{"compound": "trirutile NiO6Ta2", "method": "derived from a Pourbaix diagram (r²SCAN+U, with tabulated energies of ions and oxides)", "worst-case Pourbaix instability ΔG_pbx normalised per nickel atom (pH = 0, E = 1.23 to 1.8 V) [eV]": 0.78}
{"compound": "NiHfWO6", "space_group": "P42nm", "method": "derived from a Pourbaix diagram (r²SCAN+U, with tabulated energies of ions and oxides)", "worst-case Pourbaix instability ΔG_pbx normalised per nickel atom (pH = 0, E = 1.23 to 1.8 V) [eV]": 1.26}